First-principles data

Crystal; Symmetry; System; expt.; Theory; Remark; Result
tetragonal AlPS₃Se; P4̄; -; -; HSE06+D3; -; "theoretical least direct gap 2.76 eV; density 2.93 g/cm³"
monoclinic CoLi₅N₃; C2/m; -; -; r2SCAN; -; theoretical least direct gap 0.67 eV
rhombohedral AlF₆Rh; R3̄; -; -; HSE06; -; theoretical least direct gap 4.38 eV
Cs2CaSiO4; I-4; -; -; HSE06; -; theoretical least direct gap 5.32 eV
tetragonal K₂MgS₄Sn; I4̄2m; -; -; HSE06; -; theoretical least direct gap 3.65 eV
monoclinic Bi₄GaIn₆S₁₈Tl; Pm; -; -; HSE06+D3; -; "theoretical least direct gap 2.33 eV; density 5.93 g/cm³; energy above competing phases 36 meV/atom"
Cu2HgSiSeS3; Cm; -; -; r2SCAN; -; theoretical least direct gap 0.59 eV
Rb4HfO2(O2)2; P21212; -; -; HSEsol; -; "theoretical least direct gap 4.52 eV; theoretical band gap with spin-orbit coupling 4.50 eV; density 4.86 g/cm³; energy above competing phases 92 meV/atom"
tetragonal Ac₂MgN₄Si; I4̄; -; -; HSE06; -; "theoretical least direct gap 3.23 eV; theoretical band gap with spin-orbit coupling 2.79 eV"
trigonal Mg₂Si₂Th; P3̄m1; -; -; r2SCAN; -; theoretical least direct gap 0.40 eV
cubic LiO₄Rb₂V; F4̄3m; -; LiO4Rb2V (Cmc21): optical gap = 3.8 eV (at an unstated temperature, by diffuse reflectance, on a polycrystalline sample); r2SCAN+U; -; "theoretical least direct gap 4.35 eV; theoretical band gap with spin-orbit coupling 4.27 eV"
orthorhombic ordered BeSe₀.₇₅S₀.₂₅; Pmn2₁; -; -; HSE06; -; "theoretical least direct gap 4.37 eV; theoretical band gap with spin-orbit coupling 4.05 eV; density 3.88 g/cm³; energy above competing phases 14 meV/atom"
rhombohedral O₁₁Sb₃Tl₃; R3̄; -; -; r2SCAN; -; theoretical least direct gap 0.47 eV
trigonal In₂O₆W; P321; -; -; HSE06; -; "theoretical least direct gap 4.28 eV; density 7.68 g/cm³; energy above competing phases 38 meV/atom"
monoclinic Cl₅CuK₄; C2/m; -; -; r2SCANh; -; "theoretical least direct gap 4.50 eV; density 2.17 g/cm³; energy above competing phases 24 meV/atom"
orthorhombic LaNbO₆Ti; P2₁2₁2₁; -; -; HSE06; -; theoretical least direct gap 4.52 eV
InSiO3; C2/c; -; -; r2SCANh; -; "theoretical least direct gap 3.71 eV; theoretical band gap with spin-orbit coupling 3.62 eV; density 5.01 g/cm³; energy above competing phases 138 meV/atom"
hexagonal CsNdTe₂; P6₃/mmc; -; -; HSE06; 4f levels left out; "theoretical least direct gap 2.55 eV; theoretical band gap with spin-orbit coupling 1.58 eV"
orthorhombic AlCrS₄Zn; Imma; -; -; HSE06; -; theoretical least direct gap 2.66 eV
orthorhombic NbS₄Tl₃; Pnma; -; NbS4Tl3 (I-43m): optical gap = 2.5 eV (optical transmittance edge), band gap = 2.58 eV; HSE06; -; "theoretical least direct gap 3.00 eV; theoretical band gap with spin-orbit coupling 2.77 eV"
orthorhombic nickel metavanadate (NiV₂O₆); Pbcn; -; -; HSEsol; -; "theoretical least direct gap 3.95 eV; density 3.77 g/cm³; energy above competing phases 9 meV/atom"
Ag8In8AsTe7S7At; P1; no spin; -; HSEsol; -; "theoretical least direct gap 0.89 eV; density 5.79 g/cm³"
cubic N₄Sc₂W; Fd3̄m; -; -; HSE06; -; "theoretical least direct gap 2.00 eV; theoretical band gap with spin-orbit coupling 1.92 eV"
NaAcSe2; R-3m; -; -; PBE0; -; "theoretical least direct gap 4.32 eV; density 5.54 g/cm³; energy above competing phases -28 meV/atom"
cubic Ca₃CdF₈; Pm3̄m; -; -; HSE06; -; theoretical least direct gap 7.52 eV
V3(PO4)2; P21/c; -; -; r2SCAN+U; -; theoretical least direct gap 2.91 eV
hexagonal ordered In₀.₅Ga₀.₅Te; P6₃mc; -; -; HSE06; -; "theoretical least direct gap 0.86 eV; theoretical band gap with spin-orbit coupling 0.76 eV"
orthorhombic MnMo₂O₁₂Sc₂; Pbcn; -; -; HSE06; -; theoretical least direct gap 1.90 eV
monoclinic LaMgO₆SbSr; P2₁; -; -; HSE06; -; theoretical least direct gap 5.54 eV
K4Sr4BiV3O16; P1; -; -; r2SCAN+U; -; theoretical least direct gap 2.57 eV
monoclinic H₄I₄NSm; P2/c; -; -; HSE06; 4f levels left out; "theoretical least direct gap 4.14 eV; theoretical band gap with spin-orbit coupling 3.91 eV"
orthorhombic ordered Ga₀.₅Al₁.₅O₃; Imm2; -; Ga0.5Al1.5O3 (alloy, R-3c): band gap = 7.88 eV (film, XPS energy-loss onset); HSE06; -; "theoretical least direct gap 5.51 eV; density 4.30 g/cm³; energy above competing phases 12 meV/atom"